When rhombohedral BiSbSTe2 (R3m, rhombohedral) is calculated with MACE-MPA-0+D3(BJ) (machine-learned potential), the shear modulus (VRH average) is 18.48 GPa, the Hill Young's modulus E_H is 48.66 GPa, the single-crystal elastic constant C11 is 74.99 GPa, the single-crystal elastic constant C12 is 29.37 GPa, the single-crystal elastic constant C13 is 34.70 GPa and the single-crystal elastic constant C33 is 53.30 GPa.
When monoclinic MnFe6 (C2/m, monoclinic) is calculated with MACE-MPA-0 (machine-learned potential), the shear modulus (VRH average) is 66.28 GPa, the Hill Young's modulus E_H is 151.7 GPa, the Poisson's ratio (Voigt–Reuss–Hill average) is 0.144, the longitudinal sound velocity v_l (polycrystalline) is 4.310 km s⁻¹, the transverse sound velocity v_t of the polycrystalline aggregate is 2.779 km s⁻¹ and the θ_D from elastic constants is 411.1 K.
We ran DFT-PBE on monoclinic Ru2Ni2SnGeSi2 (Pm, monoclinic) and found that its shear modulus (VRH average) is 75.96 GPa, its Hill Young's modulus E_H is 196.1 GPa and its frequency of the highest optical mode at Γ in the computed cell is 432.8 cm⁻¹.
When cubic InP (F-43m, cubic) is calculated with DFT-r2SCAN, the shear modulus (VRH average) is 34.70 GPa, the Hill Young's modulus E_H is 89.04 GPa, the single-crystal elastic constant C11 is 98.29 GPa, the single-crystal elastic constant C12 is 53.38 GPa, the single-crystal elastic constant C44 is 46.46 GPa and the Poisson's ratio (Voigt–Reuss–Hill average) is 0.283. When it is measured, the shear modulus is 34.3 GPa (isotropic average of measured elastic constants), the Young's modulus is 89 GPa, the C11 is 101.1 GPa (298 K), the C12 is 57.6 GPa (single crystal, 298 K), the C44 is 45.6 GPa and the Poisson's ratio is 0.369 (zincblende, single crystal, 300 K, stress and transverse strain within {111} plane, from measured elastic constants, ultrasonic wave velocities).
We ran MACE-MPA-0 (machine-learned potential) on ZnSiS3 (Cc) and found that its shear modulus (VRH average) is 22.78 GPa, its Hill Young's modulus E_H is 57.31 GPa, its Poisson's ratio (Voigt–Reuss–Hill average) is 0.258, its longitudinal sound velocity v_l (polycrystalline) is 4.894 km s⁻¹, its transverse sound velocity v_t of the polycrystalline aggregate is 2.797 km s⁻¹ and its θ_D from elastic constants is 332.1 K.
We ran MACE-MPA-0 (machine-learned potential) on orthorhombic B3P2N (Cmc2_1, orthorhombic) and found that its shear modulus (VRH average) is 88.40 GPa, its Hill Young's modulus E_H is 222.8 GPa, its frequency of the highest optical mode at Γ in the computed cell is 565.5 cm⁻¹, its mixing enthalpy with respect to P63mc BN and P63mc BP is 379.9 meV atom⁻¹, its Poisson's ratio (Voigt–Reuss–Hill average) is 0.260 and its empirical Vickers hardness estimate is 13.35 GPa.
When triclinic PtAu3Ag (P1, triclinic) is calculated with EAM (force field), the shear modulus (VRH average) is 31.34 GPa, the Hill Young's modulus E_H is 88.02 GPa, the frequency of the highest optical mode at Γ in the computed cell is 173.6 cm⁻¹ and the mixing enthalpy with respect to C2/m Au4Ag and C2/m Pt4Ag is 117.4 meV atom⁻¹.
We ran MACE-MPA-0+D3(BJ) (machine-learned potential) on monoclinic BiSb3SeTe5 (Cm, monoclinic) and found that its shear modulus (VRH average) is 16.08 GPa, its Hill Young's modulus E_H is 41.52 GPa, its Poisson's ratio (Voigt–Reuss–Hill average) is 0.291, its longitudinal sound velocity v_l (polycrystalline) is 2.830 km s⁻¹, its transverse sound velocity v_t of the polycrystalline aggregate is 1.535 km s⁻¹ and its θ_D from elastic constants is 161.6 K.
When trigonal Ba3HfTi2O9 (P-3m1, trigonal) is calculated with SevenNet-l3i5 (machine-learned potential), the shear modulus (VRH average) is 96.04 GPa, the Hill Young's modulus E_H is 239.8 GPa, the single-crystal elastic constant C11 is 290.1 GPa, the single-crystal elastic constant C12 is 96.17 GPa, the single-crystal elastic constant C13 is 91.17 GPa and the single-crystal elastic constant C33 is 292.5 GPa.
We ran DFT-PBEsol on rhombohedral SrZrPd2Sb2 (R3m, rhombohedral) and found that its shear modulus (VRH average) is 37.15 GPa, its Hill Young's modulus E_H is 95.40 GPa, its single-crystal elastic constant C11 is 146.8 GPa, its single-crystal elastic constant C12 is 63.13 GPa and its single-crystal elastic constant C13 is 47.91 GPa.
We ran DFT-PBEsol on trigonal GeSi3 (P3m1, trigonal) and found that its shear modulus (VRH average) is 58.77 GPa, its Hill Young's modulus E_H is 144.1 GPa, its single-crystal elastic constant C11 is 176.7 GPa, its single-crystal elastic constant C12 is 49.66 GPa, its single-crystal elastic constant C13 is 33.90 GPa and its single-crystal elastic constant C33 is 201.1 GPa.
We ran PET-OMat-S+D3(BJ) (machine-learned potential) on Ti3VO8 (Cm) and found that its shear modulus (VRH average) is 57.84 GPa, its Hill Young's modulus E_H is 156.3 GPa, its Poisson's ratio (Voigt–Reuss–Hill average) is 0.351, its longitudinal sound velocity v_l (polycrystalline) is 8.239 km s⁻¹, its transverse sound velocity v_t of the polycrystalline aggregate is 3.944 km s⁻¹ and its θ_D from elastic constants is 576.7 K.
When inverse perovskite Ca3PbO is calculated with DFT-r2SCAN, the shear modulus (VRH average) is 49.69 GPa, the Hill Young's modulus E_H is 115.9 GPa, the single-crystal elastic constant C11 is 115.0 GPa, the single-crystal elastic constant C12 is 29.36 GPa, the single-crystal elastic constant C44 is 54.89 GPa and the Poisson's ratio (Voigt–Reuss–Hill average) is 0.166.
When In5AlP6 (Pm) is calculated with PET-OMat-S (machine-learned potential), the shear modulus (VRH average) is 33.10 GPa, the Hill Young's modulus E_H is 84.31 GPa, the frequency of the highest optical mode at Γ in the computed cell is 400.6 cm⁻¹, the Poisson's ratio (Voigt–Reuss–Hill average) is 0.274, the empirical Vickers hardness estimate is 4.997 GPa and the longitudinal sound velocity v_l (polycrystalline) is 4.976 km s⁻¹.
We ran MACE-MPA-0 (machine-learned potential) on hexagonal Mg3Sn (P6_3/mmc, hexagonal) and found that its shear modulus (VRH average) is 13.46 GPa, its Hill Young's modulus E_H is 36.50 GPa, its single-crystal elastic constant C11 is 62.18 GPa, its single-crystal elastic constant C12 is 33.69 GPa, its single-crystal elastic constant C13 is 31.22 GPa and its single-crystal elastic constant C33 is 62.91 GPa.
When orthorhombic HfSnS4 (Imma, orthorhombic) is calculated with PET-OMAD-S (machine-learned potential), the shear modulus (VRH average) is 28.76 GPa, the Hill Young's modulus E_H is 70.63 GPa, the Poisson's ratio (Voigt–Reuss–Hill average) is 0.228, the longitudinal sound velocity v_l (polycrystalline) is 3.964 km s⁻¹, the transverse sound velocity v_t of the polycrystalline aggregate is 2.353 km s⁻¹ and the θ_D from elastic constants is 274.1 K.
When Ga3AlAsP2Sb (Pmm2) is calculated with PET-OMat-S (machine-learned potential), the shear modulus (VRH average) is 38.90 GPa, the Hill Young's modulus E_H is 96.63 GPa, the frequency of the highest optical mode at Γ in the computed cell is 386.3 cm⁻¹ and the mixing enthalpy with respect to Pmm2 Ga3AlAs3Sb and Pmm2 Ga3AlP3Sb is 11.24 meV atom⁻¹.
When monoclinic WMo6 (C2/m, monoclinic) is calculated with PET-OMat-S (machine-learned potential), the shear modulus (VRH average) is 115.9 GPa and the Hill Young's modulus E_H is 301.8 GPa.
When AuAg6 (R-3) is calculated with EAM (force field), the shear modulus (VRH average) is 32.08 GPa, the Hill Young's modulus E_H is 87.31 GPa, the single-crystal elastic constant C11 is 160.1 GPa, the single-crystal elastic constant C12 is 82.77 GPa, the single-crystal elastic constant C13 is 71.49 GPa and the single-crystal elastic constant C33 is 169.4 GPa.
We ran EAM (force field) on tetragonal Zr4CoAu (I422, tetragonal) and found that its shear modulus (VRH average) is 12.95 GPa, its Hill Young's modulus E_H is 37.47 GPa, its single-crystal elastic constant C11 is 125.5 GPa, its single-crystal elastic constant C12 is 124.4 GPa, its single-crystal elastic constant C13 is 100.7 GPa and its single-crystal elastic constant C33 is 157.7 GPa.
We ran MACE-MPA-0 (machine-learned potential) on CaMgCr4O8 (F-43m) (remark: not the ground state) and found that its shear modulus (VRH average) is 52.23 GPa, its Hill Young's modulus E_H is 140.1 GPa, its frequency of the highest optical mode at Γ in the computed cell is 591.9 cm⁻¹, its mixing enthalpy with respect to Fd-3m MgCr2O4 and Fd-3m CaCr2O4 is 16.67 meV atom⁻¹, its Poisson's ratio (Voigt–Reuss–Hill average) is 0.341 and its longitudinal sound velocity v_l (polycrystalline) is 7.262 km s⁻¹.
We ran DFT-PBE on rhombohedral Y2ScAlN4 (R3m, rhombohedral) and found that its shear modulus (VRH average) is 101.0 GPa, its Hill Young's modulus E_H is 254.9 GPa, its single-crystal elastic constant C11 is 318.7 GPa, its single-crystal elastic constant C12 is 125.6 GPa and its single-crystal elastic constant C13 is 85.96 GPa.
We ran PET-MAD-S 1.6+D3(BJ) (machine-learned potential) on Cd10Se8TeS (C222) and found that its shear modulus (VRH average) is 14.27 GPa, its Hill Young's modulus E_H is 39.08 GPa, its frequency of the highest optical mode at Γ in the computed cell is 269.7 cm⁻¹, its mixing enthalpy with respect to I-4m2 Cd5Se4Te and I-4m2 Cd5Se4S is 0.864 meV atom⁻¹, its Poisson's ratio (Voigt–Reuss–Hill average) is 0.369 and its longitudinal sound velocity v_l (polycrystalline) is 3.518 km s⁻¹.
When orthorhombic PdSeS (Pca2_1, orthorhombic) is calculated with PET-OMAD-S (machine-learned potential), the shear modulus (VRH average) is 20.87 GPa, the Hill Young's modulus E_H is 53.00 GPa, the Poisson's ratio (Voigt–Reuss–Hill average) is 0.270, the longitudinal sound velocity v_l (polycrystalline) is 3.302 km s⁻¹, the transverse sound velocity v_t of the polycrystalline aggregate is 1.854 km s⁻¹ and the θ_D from elastic constants is 227.0 K.